1. Ge7Si5 in Cm: GFN1-xTB (tight binding) shear modulus (Hill average) 37.35 GPa, Young's modulus (Hill average) 96.25 GPa, Poisson's ratio (Hill average) 0.288, Vickers hardness (empirical estimate) 5.640 GPa
2. CaAl2Ga2O7 in P-1: MACE-MPA-0+D3(BJ) (machine-learned potential) shear modulus (Hill average) 39.66 GPa, Young's modulus (Hill average) 105.6 GPa, highest zone-centre vibration of the computed cell 843.0 cm⁻¹, energy of mixing from CaGa4O7 and CaAl4O7 in the C2/c structure 3.639 meV/atom, Poisson's ratio (Hill average) 0.332, longitudinal speed of sound in a polycrystal 6.581 km/s
3. tetragonal Al<sub>3</sub>CoTi<sub>2</sub> in P4mm, No. 99: MACE-MPA-0 (machine-learned potential) shear modulus (Hill average) 53.36 GPa, Young's modulus (Hill average) 141.2 GPa, elastic constant C11 191.0 GPa, elastic constant C12 93.42 GPa, elastic constant C13 119.6 GPa, elastic constant C33 150.8 GPa
4. trigonal AlScP<sub>2</sub> in P3m1, No. 156: DFT (PBEsol) shear modulus (Hill average) 14.97 GPa, Young's modulus (Hill average) 42.04 GPa, elastic constant C11 102.0 GPa, elastic constant C12 55.47 GPa
5. monoclinic Al<sub>5</sub>Ga<sub>2</sub>PAs<sub>6</sub> in Cm, No. 8: PET-OMAD-S (machine-learned potential) shear modulus (Hill average) 37.15 GPa, Young's modulus (Hill average) 94.35 GPa, highest zone-centre vibration of the computed cell 414.1 cm⁻¹, Poisson's ratio (Hill average) 0.270, Vickers hardness (empirical estimate) 5.610 GPa, longitudinal speed of sound in a polycrystal 5.438 km/s
6. orthorhombic InNi<sub>2</sub>Sb in Pmn2<sub>1</sub>, No. 31: SevenNet-0 (machine-learned potential) shear modulus (Hill average) 17.45 GPa, Young's modulus (Hill average) 49.67 GPa, Poisson's ratio (Hill average) 0.423, longitudinal speed of sound in a polycrystal 3.834 km/s, transverse speed of sound in a polycrystal 1.403 km/s, elastic Debye temperature 186.0 K
7. rhombohedral AlScInLuO<sub>6</sub> in R3, No. 146: MACE-MPA-0 (machine-learned potential) shear modulus (Hill average) 78.83 GPa, Young's modulus (Hill average) 204.5 GPa, elastic constant C11 298.8 GPa, elastic constant C12 144.9 GPa, elastic constant C13 100.4 GPa, elastic constant C33 241.0 GPa
8. rhombohedral TiYSrB<sub>2</sub>O<sub>7</sub> in R3, No. 146: SevenNet-0 (machine-learned potential) shear modulus (Hill average) 6.80 GPa, Young's modulus (Hill average) 19.70 GPa, highest zone-centre vibration of the computed cell 1164 cm⁻¹, Poisson's ratio (Hill average) 0.448
9. tetragonal Al<sub>4</sub>CuTi in P4/nmm, No. 129: PET-OMAD-S (machine-learned potential) shear modulus (Hill average) 28.41 GPa, Young's modulus (Hill average) 76.90 GPa, elastic constant C11 104.3 GPa, elastic constant C12 81.10 GPa, elastic constant C13 77.42 GPa, elastic constant C33 106.2 GPa
10. monoclinic CoIrGeSi in P2<sub>1</sub>, No. 4: PET-OMat-S (machine-learned potential) shear modulus (Hill average) 54.27 GPa, Young's modulus (Hill average) 144.3 GPa, Poisson's ratio (Hill average) 0.329, longitudinal speed of sound in a polycrystal 4.412 km/s, transverse speed of sound in a polycrystal 2.225 km/s, elastic Debye temperature 313.3 K
11. monoclinic SnGe<sub>3</sub>Se<sub>2</sub>Te<sub>2</sub> in Pm, No. 6: DFT (PBE) shear modulus (Hill average) 18.66 GPa, Young's modulus (Hill average) 47.07 GPa, Poisson's ratio (Hill average) 0.261, longitudinal speed of sound in a polycrystal 3.180 km/s, transverse speed of sound in a polycrystal 1.808 km/s, elastic Debye temperature 198.8 K
12. ZnHg8S3Te6 in P31m: PET-OMat-S (machine-learned potential) shear modulus (Hill average) 14.01 GPa, Young's modulus (Hill average) 37.45 GPa, highest zone-centre vibration of the computed cell 223.6 cm⁻¹, energy of mixing from Hg3STe2 and Zn3STe2 in the P3m1 structure 7.336 meV/atom, Poisson's ratio (Hill average) 0.337, longitudinal speed of sound in a polycrystal 2.821 km/s
13. orthorhombic IrMn<sub>2</sub>Mg in Ama2, No. 40: MACE-MPA-0 (machine-learned potential) (remark: not the ground state) shear modulus (Hill average) 40.25 GPa, Young's modulus (Hill average) 106.5 GPa, Poisson's ratio (Hill average) 0.323, longitudinal speed of sound in a polycrystal 4.080 km/s, transverse speed of sound in a polycrystal 2.085 km/s, elastic Debye temperature 284.3 K
14. L12 Pt<sub>3</sub>Pd: DFT (PBE) shear modulus (Hill average) 59.09 GPa, Young's modulus (Hill average) 163.3 GPa, highest zone-centre vibration of the computed cell 196.3 cm⁻¹, Drude plasma energy (mean over directions) 7.441 eV, resistivity times mean free path, ρλ (mean over directions) 4.206 10⁻¹⁶ Ω m², Poisson's ratio (Hill average) 0.382
15. orthorhombic Al<sub>2</sub>Ga<sub>4</sub>P<sub>3</sub>N<sub>3</sub> in C222, No. 21: PET-OMAD-S+D3(BJ) (machine-learned potential) shear modulus (Hill average) 65.11 GPa, Young's modulus (Hill average) 166.6 GPa, highest zone-centre vibration of the computed cell 616.3 cm⁻¹, energy of mixing from Ga2AlN3 and Ga2AlP3 in the I-4m2 structure 151.1 meV/atom, Poisson's ratio (Hill average) 0.279, Vickers hardness (empirical estimate) 9.832 GPa
16. cubic AlSc<sub>3</sub>N<sub>4</sub> in Pm-3m, No. 221: PET-OMAD-S (machine-learned potential) shear modulus (Hill average) 167.2 GPa, Young's modulus (Hill average) 398.2 GPa, energy of mixing from ScN and AlN in the Fm-3m structure 126.3 meV/atom, Poisson's ratio (Hill average) 0.190, longitudinal speed of sound in a polycrystal 10.10 km/s, transverse speed of sound in a polycrystal 6.247 km/s
17. rhombohedral Pd<sub>2</sub>Co<sub>5</sub> in R-3m, No. 166: EAM (force field) shear modulus (Hill average) 59.81 GPa, Young's modulus (Hill average) 161.2 GPa, elastic constant C11 276.8 GPa, elastic constant C12 135.4 GPa, elastic constant C13 117.8 GPa, elastic constant C33 296.1 GPa
18. trigonal Mo<sub>4</sub>S<sub>2</sub>Se<sub>5</sub>Te in P3m1, No. 156: GFN1-xTB (tight binding) shear modulus (Hill average) 25.49 GPa, Young's modulus (Hill average) 65.11 GPa, elastic constant C11 133.0 GPa, elastic constant C12 22.91 GPa
19. W2S5O in I4/mmm: PET-OMAD-S (machine-learned potential) shear modulus (Hill average) 41.79 GPa, Young's modulus (Hill average) 112.0 GPa, highest zone-centre vibration of the computed cell 701.4 cm⁻¹, Poisson's ratio (Hill average) 0.340
20. monoclinic NiPtGeSi in P2<sub>1</sub>/m, No. 11: PET-OMat-S (machine-learned potential) shear modulus (Hill average) 57.08 GPa, Young's modulus (Hill average) 151.0 GPa
21. orthorhombic In<sub>2</sub>PAs in Pmn2<sub>1</sub>, No. 31: PET-OMAD-S (machine-learned potential) shear modulus (Hill average) 27.12 GPa, Young's modulus (Hill average) 70.52 GPa, Poisson's ratio (Hill average) 0.300, Vickers hardness (empirical estimate) 4.095 GPa, longitudinal speed of sound in a polycrystal 4.274 km/s, transverse speed of sound in a polycrystal 2.283 km/s
22. orthorhombic Nb<sub>2</sub>TaP<sub>3</sub> in Fdd2, No. 43: DFT (PBE) shear modulus (Hill average) 114.8 GPa, Young's modulus (Hill average) 287.7 GPa, Poisson's ratio (Hill average) 0.253
23. cubic SnBaO<sub>3</sub>: DFT (PBEsol) shear modulus (Hill average) 97.00 GPa, Young's modulus (Hill average) 239.6 GPa, elastic constant C11 281.6 GPa, elastic constant C12 84.93 GPa, elastic constant C44 96.11 GPa, Poisson's ratio (Hill average) 0.235; vs measured: shear modulus 99.9 GPa (cubic, ceramic), Young's modulus 244 GPa (powder, ultrasonic pulse-echo), Poisson's ratio 0.22 (cubic, ceramic, 298 K, about 95% dense, derived from measured E and G)
24. rhombohedral Zn<sub>2</sub>Cd<sub>2</sub>Te<sub>3</sub>Se in R3m, No. 160: DFT-LDA shear modulus (Hill average) 19.01 GPa, Young's modulus (Hill average) 50.71 GPa, elastic constant C11 78.10 GPa, elastic constant C12 36.59 GPa, elastic constant C13 34.66 GPa, elastic constant C33 90.28 GPa
25. tetragonal TiSnSr<sub>2</sub>O<sub>6</sub> in P4/mmm, No. 123: MACE-MPA-0 (machine-learned potential) shear modulus (Hill average) 92.80 GPa, Young's modulus (Hill average) 232.0 GPa, elastic constant C11 281.4 GPa, elastic constant C12 101.2 GPa, elastic constant C13 86.37 GPa, elastic constant C33 281.3 GPa
26. Ga2SSeTe in Cc, no. 9: MACE-MPA-0 (machine-learned potential) shear modulus (Hill average) 17.78 GPa, Young's modulus (Hill average) 44.56 GPa, highest zone-centre vibration of the computed cell 290.6 cm⁻¹, energy of mixing from Ga2S2Se and Ga2Te2Se in the Cc structure 26.99 meV/atom, Poisson's ratio (Hill average) 0.253, longitudinal speed of sound in a polycrystal 3.430 km/s
27. InGaSeTe in Cm: PET-OMAD-S+D3(BJ) (machine-learned potential) (remark: doubtful: it relaxed to a cell whose proportions differ from the given one's by over 8%) shear modulus (Hill average) 20.59 GPa, Young's modulus (Hill average) 53.28 GPa, Poisson's ratio (Hill average) 0.294
28. rhombohedral SnTiCd<sub>2</sub>O<sub>6</sub> in R3, No. 146: MACE-MPA-0 (machine-learned potential) shear modulus (Hill average) 39.30 GPa, Young's modulus (Hill average) 107.5 GPa, highest zone-centre vibration of the computed cell 621.2 cm⁻¹, energy of mixing from CdSnO3 and CdTiO3 in the R-3 structure 29.11 meV/atom, Poisson's ratio (Hill average) 0.367, longitudinal speed of sound in a polycrystal 5.469 km/s
29. In2GaAl3Sb5As in Cm: PET-OMat-S (machine-learned potential) shear modulus (Hill average) 25.10 GPa, Young's modulus (Hill average) 63.59 GPa, highest zone-centre vibration of the computed cell 316.5 cm⁻¹, energy of mixing from In2GaAl3Sb6 and In2GaAl3As6 in the Cm structure 5.033 meV/atom, Poisson's ratio (Hill average) 0.267, Vickers hardness (empirical estimate) 3.791 GPa
30. monoclinic In<sub>3</sub>As<sub>2</sub>Sb in Cm, No. 8: MACE-MPA-0 (machine-learned potential) shear modulus (Hill average) 18.15 GPa, Young's modulus (Hill average) 48.11 GPa, Poisson's ratio (Hill average) 0.325, Vickers hardness (empirical estimate) 2.741 GPa
31. Hg4TeSe3 in P-43m: DFT-LDA (remark: doubtful) shear modulus (Hill average) 10.22 GPa, Young's modulus (Hill average) 28.99 GPa, transverse speed of sound in a polycrystal 1.119 km/s, elastic Debye temperature 122.1 K
32. tetragonal Al<sub>2</sub>SbAs in P-4m2, No. 115: PET-OMat-S (machine-learned potential) shear modulus (Hill average) 32.85 GPa, Young's modulus (Hill average) 82.77 GPa, elastic constant C11 107.1 GPa, elastic constant C12 22.45 GPa, elastic constant C13 42.38 GPa, elastic constant C33 88.28 GPa